hybrid DFT (HSE06) predicts that BiMoN3 (space group Ama2) (under uniaxial strain of +2% in the [100] direction) has a lattice constant a of 3.837 Å, a lattice constant b of 14.29 Å, a lattice constant c of 5.643 Å, a density of 7.447 g/cm³, a mean distance to the nearest neighbour of 1.935 Å and a shortest distance from N to its first shell of neighbours of 1.764 Å. HSE06+D3 predicts that SrCl2 (space group P-3m1) (remark: doubtful: two programs disagree under rev-vdW-DF2) has a lattice constant c of 5.794 Å. hybrid DFT (HSE06) gives FeZnPb2O6 (space group R3) (lattice fixed to that of FeZnSn2O6) a computed band gap of 0.00 eV. SG4 gives C16H4Cl4N4 (space group P-1) (at 4 gigapascals) (remark: doubtful) a hole mass (harmonic mean over directions) of 1.521 m_e. PBEsol+DMFT gives MgMnCo2 (space group R-3m) a largest lasting moment of a d shell in the paramagnet of 3.065 μB and a largest instantaneous moment of a d shell of 3.326 μB. MACE-MPA-0 (machine-learned potential) predicts that Co7Ni5 (space group Pmm2) (under uniaxial strain of +3% in the [001] direction) has a volume of 11.1 Å³/atom. WC predicts that an ultrathin sheet of NbSnSe4 (ε_biax = +1% in plane) has a density of states within about 0.2 eV of the Fermi level of 0.505 states/eV per atom. MACE-MPA-0 (machine-learned potential) predicts that NaBaPbNbO6 (space group F-43m) (remark: without LO-TO splitting) has a highest zone-center phonon of 739 cm-1. CAM-B3LYP predicts that trisilver arsenate (space group R3c) (uniaxial [11-20] strain of +1%, laterally clamped) has a computed smallest direct gap of 4.641 eV. Measurements on unstrained Ag3AsO4 (P-43n) find a band gap of 1.6 eV (powder). evGW0@r²SCAN gives NaInSnTe4 (space group I-4) a computed band gap of 2.47 eV. rSCAN predicts that SrPd2CdAl (space group I-4m2) (lattice fixed to that of SrPd2GaAl) has a computed band gap of 0.00 eV. DFT (PBEsol) gives Ta5Cr2 (space group R-3m) (lattice fixed to that of Ta5Mo2) a density of states within about 0.2 eV of the Fermi level of 1.172 states/eV per atom. MACE-MPA-0 (machine-learned potential) gives PdSiS (space group Pca21) a formation energy of -0.43 eV/atom. PET-MAD-S 1.6 (machine-learned potential) gives orthorhombic BeSiN2 (space group Pna21) (-1% biaxial strain in the (010) plane) a volume of 8.2 Å³/atom. As measured, unstrained BeSiN2 (Pna21) has a volume of 8.36 Å³/atom (diffraction). DFT (r2SCAN) gives Ca2ZnS3 (space group P-3m1) a hole mass (harmonic mean over directions) of 0.602 m_e, a shear modulus (Hill average) of 17.38 GPa, a Young's modulus (Hill average) of 48.18 GPa, an elastic constant C11 of 100.8 GPa and an elastic constant C12 of 67.04 GPa. AM05 gives HfNiSi3 (space group P2/m) a density of states within about 0.2 eV of the Fermi level of 0.185 states/eV per atom.